First-principles data

Formula, Symmetry, Case, experiment, Functional, Remark, Highest Γ-point phonon frequency [cm⁻¹]
Ta3Ni4, R-3, -, -, EAM (force field), without LO-TO splitting, 283
ordered InSe0.5S0.5, -, "two-dimensional structure, in-plane εxx = εyy = +1.2%", -, PET-MAD-S 1.6 (machine-learned potential), without LO-TO splitting, 271
Al8Te3Se3S2, Pm, -, -, PET-OMAD-S+D3(BJ) (machine-learned potential), without LO-TO splitting, 456
C15 Au2Pb, -, +1.2% biaxial strain parallel to (110), -, PBEsol, without LO-TO splitting, 181
KLiAu2S2, Amm2, -, -, PBE+D3(BJ), without LO-TO splitting, 334
Sn2ZnS3, P3m1, -, -, PBE, without LO-TO splitting, 330
Li4InGe, P-6m2, -, -, PET-MAD-S 1.6 (machine-learned potential), without LO-TO splitting, 391
villiaumite (sodium fluoride), -, -, highest zone-centre phonon 250.5 cm⁻¹, PBEsol, without LO-TO splitting, 251
MoZr2C2N, P3m1, -, -, PET-OMAD-S (machine-learned potential), without LO-TO splitting, 626
cubic BaTiO3, Pm-3m, -, "BaTiO3 (P4mm): highest zone-centre phonon 519 cm⁻¹ (polycrystal, Raman)", PBE, without LO-TO splitting, 452
alpha-quartz silicon dioxide, P3121, +0.75% biaxial strain parallel to (0001), "unstrained SiO2 (P3221): highest zone-centre phonon 1157 cm⁻¹ (1.5 K, infrared reflectivity fit)", PET-OMAD-S (machine-learned potential), without LO-TO splitting, 1126
ordered Cd0.25Zn0.75O, P3m1, -, -, r2SCAN, without LO-TO splitting, 579